crystal, symmetry, system, theory, remark, result, observed
Cd2SSe, P3m1, "(11-20) surface, 6.3 Å film", DFT (r2SCAN), -, surface energy 0.39 J/m2, -
lithium thorium bromide (Li2ThBr6), "P-31m, no. 162", "two-dimensional crystal, layer number N = 1", r2SCAN+rVV10+SOC, -, electron affinity 3.39 eV, -
MgLaCu2Ga2 intermetallic, "C2/m, no. 12", "neutral La monovacancy, cell size N_atoms = 24", r2SCAN+SOC, -, density of states within about 0.4 eV of the Fermi level 0.484 states/eV per atom, -
CdPb3S2Se2(11-20) surface, "R-3m, no. 166", slab thickness = 10.4 Å, HISS+SOC, -, electron affinity 4.45 eV, -
NaCsPH(11-20) surface, "P3m1, no. 156", slab thickness = 5.1 Å, DFT-PBEsol, -, surface energy 0.28 J/m2, -
carborundum (SiC), "Amm2, no. 38", -, DFT (r2SCAN), -, volume 10.9 Å³/atom, "SiC (24-layer polytype, R3m): volume = 10.37 Å³/atom (diffraction)"
InSbSe3, "P3m1, no. 156", "two-dimensional crystal, layer number N = 1", rVV10, -, cleavage energy 0.39 J/m2, -
PtNi5 intermetallic, "P4/mmm, no. 123", "(110) slab, slab thickness = 5.5 Å", DFT (r2SCAN), -, work function 5.11 eV, -
stannite ZnCu2SiTe4, -, "Zr atom occupying a Cu lattice site, substitution level 1/10", SOGGA, doubtful, net spin moment of the cell 0.239 μB; largest spin moment on one atom 0.063 μB, -
gallium(II) oxide (GaO), "P4_12_12, no. 92", "(001) slab, slab thickness = 6.7 Å", r2SCAN+SOC, -, work function 5.69 eV, -
zirconium zinc nitride (Zr2ZnN), "R-3m, no. 166", "(11-20) slab, slab thickness = 4.9 Å", r2SCAN+SOC, -, computed band gap 0.00 eV, -
AlSCl, "P2_1/m, no. 11", "neutral Cl monovacancy, pure-element reservoirs, 48-atom supercell", r2SCAN+D3(BJ), -, formation energy 3.84 eV, -
La5Rh2Au intermetallic, "Fmmm, no. 69", -, OFR2, -, density of states within about 0.4 eV of the Fermi level 1.064 states/eV per atom, -
MgInAl, P4/nmm, "(100) surface, 9.3 Å film", DFT-PBEsol, -, surface energy 0.70 J/m2, -
lithium cerium nitride (Li2CeN2), "P-3m1, no. 164", "(10-11) slab, slab thickness = 8.0 Å", DFT (r2SCAN), -, computed band gap 1.48 eV, -
SrAu3Sn2 intermetallic, "C2/m, no. 12", "(100) slab, slab thickness = 8.3 Å", DFT (r2SCAN), -, surface energy 0.54 J/m2, -